Calculated properties

At the DFT-HSE06 level, Ca8Co (Fm-3m) (+1.5% uniaxial strain along [110], other dimensions held) (remark: doubtful) shows an average DOS within approximately ±0.2 eV of the Fermi level of 0.589 states/eV per atom. At the r2SCANh level, SnIBr2 (C2/m) shows a calculated E_gap of 2.89 eV. At the PET-OMAD-S+D3(BJ) (machine-learned potential) level, C18H12Br4 (No. 2) (+1.2% biaxial strain in the (001) plane) shows an average volume per atom of 12.1 Å3/atom. At the MACE-MPA-0 (machine-learned potential) level, Mn3FeV2Al2 (Fmmm) (remark: without LO-TO splitting) shows a highest Γ-point phonon frequency of 368 cm-1. According to DFT-PBEsol, Cr2FePt9 (No. 123) has an elastic constant C13 of 206.4 GPa, an elastic constant C33 of 367.8 GPa, an elastic constant C44 of 130.8 GPa, a largest local spin magnetic moment μ_spin of 3.341 μB, a ν_VRH of 0.317 and a longitudinal sound speed in the polycrystalline material of 4.696 km/s. At the DFT-HSE06 level, PdAu6Ga (No. 139) shows a bulk modulus of 145 GPa. At the HSE06@PBE level, ordered Mg0.5Zn0.5O (No. 8) (-0.8% biaxial strain in the (001) plane) shows a calculated E_gap of 3.66 eV. Experimentally, Mg0.5Zn0.5O (alloy, P63mc) has a band gap of 4.5 eV (film). At the r2SCAN+D3(BJ)-ATM level, BaSrZrTaO6 (P42/mmc) shows a formation energy from the elements of -3.39 eV per atom. At the AM05 level, NiB2SiO6 (No. 148) shows a largest local spin magnetic moment μ_spin of 1.587 μB. According to DFT-HSE06, YGe3 (Cmcm) (+1% biaxial strain in the (100) plane) has an average DOS within approximately ±0.2 eV of the Fermi level of 0.294 states/eV per atom, an E_strained − E_unstrained of 1.958 meV per atom and a mean biaxial stress (tension positive) of 1.377 GPa. According to DFT-HSE06, ordered Ba0.5Sr0.5O (No. 123) has a calculated minimum direct band gap of 3.592 eV, an arithmetic mean of the Voigt and Reuss shear moduli of 45.76 GPa, a Hill-averaged Young's modulus of 115.8 GPa, an elastic constant C11 of 142.6 GPa, an elastic constant C12 of 53.41 GPa and an elastic constant C13 of 50.77 GPa. According to SCAN, HgInTeI (P3m1) (remark: doubtful: it includes the strain energy of another functional's geometry) has a formation energy from the elements of -0.43 eV per atom. At the DFT-r2SCAN level, SrY2F8 (No. 123) shows a unit-cell parameter a of 5.383 angstrom, a length of lattice vector c of 5.857 angstrom, a crystallographic density D_x of 4.084 g/cm³ and a nearest-neighbor distance averaged over all atoms of 2.304 angstrom. At the DFT-HSE06 level, MgZnHg2Te4 (I-42m) (+3% biaxial strain in the (001) plane) shows an average volume per atom of 33.9 Å3/atom. At the DFT-HSE06 level, Ba2SrMgS4 (No. 10) shows a calculated E_gap of 3.01 eV. According to DFT-PBEsol, BeCd3S2Se2 (No. 160) has a formation energy from the elements of -0.60 eV per atom.